[DFT-HSE06] trigonal In2HgS2 (space group P-3m1, trigonal): calculated least direct gap = 1.37 eV, density = 5.34 g/cm³, energy above competing phases = 59 meV/atom
[DFT-HSE06] orthorhombic Cu3TaPo4 (space group Fmm2, orthorhombic): calculated least direct gap = 1.68 eV
[DFT-HSE06] monoclinic ordered Sn0.5Ge0.5Te (space group P2/m, monoclinic): calculated least direct gap = 0.62 eV
[DFT-r2SCAN] NaLi2BaYCd2Sb4 (space group P21/m): calculated least direct gap = 0.54 eV
[DFT-HSE06] Ge3Si (space group P-4m2): calculated least direct gap = 1.18 eV
[r²SCAN+U] trigonal V4Nb2O9 (space group P3c1, trigonal): calculated least direct gap = 0.74 eV, calculated band gap with spin-orbit coupling = 0.59 eV
[DFT-HSE06] trigonal HfAl2Ba3O8 (space group P-3m1, trigonal): calculated least direct gap = 5.60 eV
[DFT-HSE06] monoclinic SnAu2S2 (space group P21/c, monoclinic): calculated least direct gap = 1.81 eV
[DFT-HSE06] monoclinic UDy6O12 (space group P21/c, monoclinic) (remark: 4f levels left out): calculated least direct gap = 3.38 eV
[DFT-HSE06] SnO2 (space group P42/mcm): calculated least direct gap = 2.68 eV, calculated band gap with spin-orbit coupling = 2.48 eV; vs measured: SnO2 (P42/mnm): band gap 3.7 eV (n-type); SnO2 (tetragonal, P42/mnm): band gap 3.6 eV
[DFT-HSE06] SrLaTi2O5N (space group Pc): calculated least direct gap = 2.79 eV
[DFT-HSE06] NaAsSeS (space group Cc): calculated least direct gap = 1.56 eV
[HSE06+D3] hexagonal CsCl3 (space group P63/mmc, hexagonal): calculated least direct gap = 3.54 eV, calculated band gap with spin-orbit coupling = 3.53 eV, density = 3.35 g/cm³, energy above competing phases = 78 meV/atom
[DFT-HSE06] monoclinic Sn3InNaGe2 (space group C2, monoclinic): calculated least direct gap = 0.83 eV
[DFT-HSE06] RbCuGeS3 (space group P4cc): calculated least direct gap = 2.94 eV, density = 3.26 g/cm³, energy above competing phases = 16 meV/atom
[DFT-HSE06] cubic AgBa2As (space group Fm-3m, cubic): calculated least direct gap = 0.83 eV
[DFT-HSE06] 4H-GaP (space group P63mc): calculated least direct gap = 2.33 eV, calculated band gap with spin-orbit coupling = 2.18 eV; vs measured: GaP (F-43m): smallest direct gap 2.77 eV (E0 transition); GaP (phase not stated): band gap 2.26 eV (indirect, approximate)
[DFT-HSE06] orthorhombic SiSe (space group Cmc21, orthorhombic): calculated least direct gap = 1.06 eV
[DFT-HSE06] orthorhombic Hf2Mg5N6 (space group C222, orthorhombic): calculated least direct gap = 3.65 eV, density = 5.43 g/cm³
[DFT-HSE06] 2H-LiTaS2 (space group P63/mmc): calculated least direct gap = 2.13 eV
[r²SCANh] rhombohedral Ti3La4O12 (space group R32, rhombohedral): calculated least direct gap = 3.88 eV, calculated band gap with spin-orbit coupling = 3.81 eV, density = 6.31 g/cm³, energy above competing phases = 17 meV/atom; vs measured: Ti3La4O12 (R-3): band gap 3.9 eV (powder, diffuse reflectance), optical gap 3.9 eV (at an unstated temperature, from a diffuse-reflectance Tauc plot, on a powder)
[DFT-HSE06] orthorhombic TbB3O6 (space group Ibam, orthorhombic) (remark: 4f levels left out): calculated least direct gap = 7.17 eV
[DFT-HSE06] hexagonal In2HgSe2 (space group P-6m2, hexagonal): calculated least direct gap = 1.40 eV
[DFT-HSE06] BaWNF5 (space group P21): calculated least direct gap = 4.47 eV, calculated band gap with spin-orbit coupling = 4.41 eV, density = 5.28 g/cm³